Calculated properties

Q: What does G0W0 with spin-orbit coupling give for monoclinic AsSeS (space group C2/m)?
A: The theoretical band gap is 0.69 eV.

Q: What does HSE give for trigonal Sr2Mg(CO3)3 (space group P31c)?
A: The theoretical band gap is 6.42 eV.

Experiment gives Sr2TiO4 (I4/mmm) a band gap of 3.25 eV (powder, photoelectrochemical photocurrent spectrum).
Q: What does DD-r2SCANH with spin-orbit coupling give for K2NiF4-type distrontium titanate?
A: The theoretical band gap is 4.31 eV.

Q: What does HSE give for monoclinic LaAgZnAs2 (space group P2/m)?
A: The theoretical band gap is 0.62 eV.

Measurements on HgIn2Se4 (I-4) find a band gap of 1.45 eV.
Q: What does r2SCAN+rVV10 give for tetragonal mercury indium selenide (space group I-4)?
A: The theoretical band gap is 1.00 eV.

Task: estimate the GW (G0W0 from r2SCAN) result for rhombohedral ordered Mg0.8Zn0.2S (space group R3m).
Answer: theoretical band gap 4.47 eV

Q: What does r²SCAN give for rhombohedral CaPb2Sb2 (space group R-3m)?
A: The theoretical band gap is 0.00 eV.

Q: What does r2SCAN+rVV10 give for orthorhombic Cu2SnSeS2 (space group Cmc21)?
A: The theoretical band gap is 0.00 eV.

Task: estimate the HSE result for tetragonal CsSr2Nb3O10 (space group P4/mmm).
Answer: theoretical band gap 2.96 eV

Task: estimate the r²SCAN result for cubic Eu2OsH6 (space group Fm-3m).
Answer: theoretical band gap 0.31 eV

Task: estimate the HSE result for tetragonal AlCrSbO6 (space group P42nm).
Answer: theoretical band gap 2.18 eV

Task: estimate the HSE result for tetragonal Ba3Sc2O6 (space group I4/mmm).
Answer: theoretical band gap 3.42 eV

Task: estimate the DD-r2SCANH with spin-orbit coupling result for orthorhombic BaInAlTe4 (space group I222).
Answer: theoretical band gap 1.95 eV

Q: What does HSE give for CsVOF3 (space group Pbam)?
A: The theoretical band gap is 4.34 eV.

Task: estimate the r²SCAN result for tetragonal TaSiAs (space group P4/nmm).
Answer: theoretical band gap 0.00 eV

Q: What does HSE give for BaMg2O3 (space group Immm)?
A: The theoretical band gap is 4.71 eV.

Q: What does HSE give for orthorhombic Cr2TiO5 (space group Cmcm)?
A: The theoretical band gap is 2.98 eV.

Task: estimate the r2SCAN+rVV10 result for orthorhombic AgZn3GaS5 (space group C2221).
Answer: theoretical band gap 2.05 eV

Q: What does HSE give for monoclinic Ba2Cu2O3 (space group C2/m)?
A: The theoretical band gap is 3.53 eV.

Q: What does GW (G0W0 from HSE06) give for monoclinic Sr2Sc2O5 (space group C2/m)?
A: The theoretical band gap is 6.28 eV.

Task: estimate the r²SCAN result for orthorhombic Sr8Cu3In4N5 (space group Immm).
Answer: theoretical band gap 0.00 eV

Task: estimate the G0W0 with spin-orbit coupling result for P4O7Se (space group P-1).
Answer: theoretical band gap 6.20 eV

Task: estimate the r2SCAN+rVV10 result for monoclinic Cu2MgSiTe3S (space group Cm).
Answer: theoretical band gap 1.17 eV

Task: estimate the r2SCAN+rVV10 result for orthorhombic SrLaPd (space group Cmcm).
Answer: theoretical band gap 0.00 eV